Simulation summary

Compound, Space group, Case, Functional, Remark, Result, experiment
Pb4GeSn3, P2, -2% uniaxial strain along [001], PBEsol, -, density of electronic states g(E) within roughly 0.2 eV on either side of the Fermi level 0.172 states/eV per atom; total energy per atom referenced to zero strain 1.516 meV/atom; uniaxial normal stress (compression negative) -0.596 GPa, -
InGaPSb, "R3m, rhombohedral", "ε_[0001] = -2.4%, uniaxial", PBE+D3(BJ), -, density of electronic states g(E) within roughly 0.2 eV on either side of the Fermi level 0.140 states/eV per atom; total energy per atom referenced to zero strain 4.287 meV/atom; uniaxial normal stress (compression negative) -2.172 GPa, -
NiGaZn2, P4/mmm, -, PBE, -, density of electronic states g(E) within roughly 0.2 eV on either side of the Fermi level 0.339 states/eV per atom; mean Fermi speed 7.983 10⁵ m/s, -
MgCdHfGeO6, "R3, rhombohedral", -, SevenNet-0 (machine-learned potential), without LO-TO splitting, maximum zone-center phonon frequency (no LO-TO splitting) 719 cm⁻¹, -
WMoGe2Si2, "Cm, monoclinic", -, PBEsol, doubtful: it includes the strain energy of another functional's geometry, formation energy from the elements -0.31 eV per atom, -
Cs2TaNbO6, "P4/mmm, tetragonal", -, r2SCAN, -, conduction-band effective mass 0.45 mₑ, -
NaNdS2, "R-3m, rhombohedral", -, r2SCAN0+D4, -, max. atomic spin moment ms 2.989 Bohr magnetons, -
Si, I-43m, +1.2% uniaxial strain along [001], SevenNet-l3i5 (machine-learned potential), -, volume 22.7 Å³/atom, unstrained Si (Fd-3m): volume = 20.02 Å³/atom (diffraction)
VNbTe5, Amm2, -, PBE, -, volume 35.1 Å³/atom, -
ordered Mg0.5Zn0.5O, "Cm, monoclinic", "ε_[001] = +3%, uniaxial", PW91, -, mh* (harmonic average over directions) 0.860 mₑ, -
YAlN2, "P4/mmm, tetragonal", using the YScN2 cell parameters, PET-OMat-S (machine-learned potential), -, bulk elastic modulus 127 GPa, -
Ba2SnPbO6, "P4/mmm, tetragonal", -, SevenNet-l3i5 (machine-learned potential), -, bulk elastic modulus 116 GPa, -
SnSSe, "P2/m, monoclinic", "ε_[001] = +1%, uniaxial", B3LYP, -, theoretical minimum direct band gap 2.124 eV, -
CdI2-type hafnium diselenide, -, -, LDA, doubtful: the gap is so narrow that the bands may be crossed or inverted, theoretical band gap 0.03 eV, band gap = 1.13 eV (1T octahedral layered)
La2NiO4, "Fmmm, orthorhombic", -, LDA, doubtful: it includes the strain energy of another functional's geometry, formation energy from the elements -2.86 eV per atom, -
Fe5Co4Pd, "P4/mmm, tetragonal", biaxially strained by +1% in the (001) plane, EAM (force field), doubtful: it relaxed to a cell whose proportions differ from the given one's by over 8%, total energy per atom referenced to zero strain 0.812 meV/atom; average of the two in-plane principal stresses (tension taken as positive) 1.154 GPa, -